First-principles data

When Li3AgBi4Zr2O8Se4 in C222, no. 21 is calculated with MACE-MPA-0 (machine-learned potential), the maximum zone-centre phonon frequency ω_max of the modelled cell is 589.2 cm-1.

We ran r2SCAN on Rb2CuAuCl6(100) surface in I4/mmm, no. 139 (3.5 Å film) and found that its electron affinity χ is 5.2 eV.

We ran HSE06 on a neutral vacant Ag site (VAg) (next to 5 Ag, 2 Sc and 3 Y) in YScAg4 in Cmmm, no. 65 (36-atom cell, from the pure elements) (remark: doubtful: it includes the strain energy of another functional's geometry) and found that its E_f is 1.2 eV.

We ran LDA on Sr4Mg3Ag in P4/mmm, no. 123 (remark: doubtful: it includes the strain energy of another functional's geometry) and found that its ΔEf is -0.1 eV atom⁻¹.

We ran OFR2 on a neutral vacant Y site (VY) in YCoAl5 in P4/mmm, no. 123 (28-atom cell) and found that its DOS within ~0.4 eV of EF is 0.370 states/eV per atom.

We ran r2SCAN+SOC on the neutral Hf self-interstitial (Hf_i) in CaHf3N4 in P6_3/mmc, no. 194 (48-atom cell) and found that its DOS within ~0.4 eV of EF is 0.240 states/eV per atom.

When MgSc5N6(010) surface in C2/m, no. 12 (14.2 Å film) is calculated with r2SCAN+rVV10, the specific surface energy is 3.1 J/m^2.

When CaCo2N2 in I4/mcm, no. 140 is calculated with HSE06, the ΔEf is 0.0 eV atom⁻¹.

When monoclinic aluminum niobate(110) surface (3.6 Å film) is calculated with HSE06, the average nearest-neighbor distance is 1.823 Å, the z_max − z_min of the slab's atomic positions is 2.916 Å and the smallest interatomic separation is 1.784 Å.

When CdHgAsBr in Pmma, no. 51 is calculated with rVV10, the ΔEf is -0.4 eV atom⁻¹.

We ran GAM on TiIrAu(100) surface in C2/m, no. 12 (13.1 Å film) and found that its DOS within ~0.2 eV of EF is 0.929 states/eV per atom.

We ran vdW-DF-cx on Hf substituting for Ca (next to 3 Ba, 1 Ca and 4 Sr) in Ba2Sr2Ca3 in R-3m (1 in 12) (remark: doubtful: it includes the strain energy of another functional's geometry) and found that its substitution energy is 2.3 eV.

We ran SG4 on HfZr3Se6 in R3, no. 146 and found that its DOS within ~0.4 eV of EF is 0.487 states/eV per atom.

We ran LDA on ReFeP in Pnma, no. 62 (remark: doubtful: it includes the strain energy of another functional's geometry) and found that its ΔEf is -0.6 eV atom⁻¹.

We ran AM05 on Au4In3Sb3 in P3m1 and found that its DOS within ~0.4 eV of EF is 0.405 states/eV per atom.

When Zr6GeBi2(10-10) surface in P-62m, no. 189 (6.6 Å film) is calculated with HISS (remark: doubtful: the average over energy may be far from the value at the Fermi level itself, and can even change the other way), the DOS within ~0.2 eV of EF is 0.517 states/eV per atom.

When LaC8(10-10) surface in P6/mmm, no. 191 (8.6 Å film) is calculated with r2SCAN+SOC, the specific surface energy is 2.2 J/m^2.

We ran rVV10 on a neutral vacant O site (VO) (site 4 of 4) in CdSn3O4 in P2_1/m, no. 11 (32-atom cell) and found that its calculated E_LUMO − E_HOMO is 0.038 eV.

We ran PBEsol on a neutral Al vacancy (13-fold site) in RhZn2Al6 in P31m (27-atom cell, from the pure elements) and found that its E_f is 0.7 eV.

When I substituting for Se (site 2 of 4) in KAsSe2 in Cc (1 in 16) is calculated with mBEEF (remark: doubtful), the calculated largest gap near EF is 0.622 eV.

We ran HSE06 on the (0001) surface of MnFe4 in R-3m (4.0 Å film) and found that its DOS within ~0.2 eV of EF is 0.405 states/eV per atom, its spin polarization near the Fermi level is -38.06 % and its maximum spin magnetic moment on a single atom is 3.662 Bohr magnetons.

We ran HSE06 on the (001) face of barite (barium sulfate) (7.1 Å film) and found that its average nearest-neighbor distance is 1.685 Å, its z_max − z_min of the slab's atomic positions is 6.346 Å and its smallest interatomic separation is 1.447 Å.

When Ca2Pd2Bi in C2/c, no. 15 is calculated with MACE-MPA-0 (machine-learned potential) (remark: without LO-TO splitting), the highest Γ-point phonon frequency is 161 cm-1.

When a neutral vacant S site (VS) (site 3 of 3) in Ba2HfS4 in P2_1/m, no. 11 (28-atom cell, from the pure elements) is calculated with HSE06, the E_f is 4.5 eV.

We ran r2SCAN on neutral H at an interstitial site (H_i) in Y3PdIn2Al3 in P31m, no. 157 (27-atom cell) and found that its maximum displacement of a host atom from its unrelaxed position is 0.104 Å.

When B substituting for Ge (BGe) (site 2 of 2) in SnGe3O8 in C2, no. 5 (1 in 6) is calculated with HISS (remark: doubtful), the calculated largest gap near EF is 3.096 eV.

We ran HSE06 on WTiMo2Se8 in Imm2, no. 44 and found that its DOS within ~0.4 eV of EF is 0.200 states/eV per atom.

We ran r2SCAN on S substituting for O in La3ScO in R-3m (1 in 7) and found that its DOS within ~0.4 eV of EF is 1.014 states/eV per atom.

When HfFeIrGa in F-43m is calculated with PBEsol, the lowest zone-center optical phonon frequency (negative if imaginary) is 181.4 cm-1.

When Ti5Ta5Si6 in Amm2, no. 38 is calculated with HSEsol, the DOS within ~0.4 eV of EF is 0.513 states/eV per atom.

We ran HSEsol on the (001) surface of LaGa3 in C2/m (20.8 Å film) and found that its DOS within ~0.2 eV of EF is 0.228 states/eV per atom.

We ran HSE06 on CaMoO4 in I41/amd and found that its calculated band gap Eg is 5.4 eV. Measurements on CaMoO4 (tetragonal scheelite, I41/a) find a band gap of 3.79 eV (powder, UV-vis diffuse reflectance).